* HgCdSSe (R3m): HSE06+D3(BJ) calculated direct gap Eg,dir 0.692 eV
* TiSiO4(010) slab (Cmmm), 9.4 Å thin film: PBEsol calculated direct gap Eg,dir 0.580 eV
* GeTiO3 (R-3), 2D form, 2-layer slab: HSE06 calculated direct gap Eg,dir 2.705 eV
* orthorhombic GeS: rev-vdW-DF2 calculated direct gap Eg,dir 1.124 eV; vs expt.: smallest direct gap 1.7 eV (single crystal, 20 K, photoreflectance)
* Bi2Sb2S3Te3 (Cm), (010) surface, 8.3 Å film: r2SCAN calculated direct gap Eg,dir 1.310 eV
* AlBN2(11-20) slab (P3m1), 4.3 Å thin film: r2SCAN calculated direct gap Eg,dir 2.521 eV
* alpha-SnSe, 2D form, 3-layer slab: HSE06 calculated direct gap Eg,dir 1.389 eV; vs expt.: bulk SnSe (orthorhombic, Pnma): smallest direct gap 1.2 eV (300 K)
* HfLi2F6(10-10) slab (P-31m), 8.6 Å thin film: HSE06@PBE calculated direct gap Eg,dir 9.687 eV
* Tl2ClBr(11-20) slab (R-3m), 4.5 Å thin film: LDA calculated direct gap Eg,dir 3.533 eV
* Al2Ga3As5(010) slab (Cm), 8.1 Å thin film: PBEsol calculated direct gap Eg,dir 1.210 eV; vs expt.: Al0.40Ga0.60As (alloy, F-43m): band gap 1.92 eV (film, 296 K, band-edge photoluminescence peak energy, composition by AES)
* ZnMgO2(11-20) slab (P3m1), 4.9 Å thin film: PBE calculated direct gap Eg,dir 2.218 eV; vs expt.: ZnMgO2 (alloy, P63mc): band gap 4.5 eV (film)
* beta-Li2SO4 (P21/c), (001) surface, 7.9 Å film: HSE06@PBE calculated direct gap Eg,dir 7.479 eV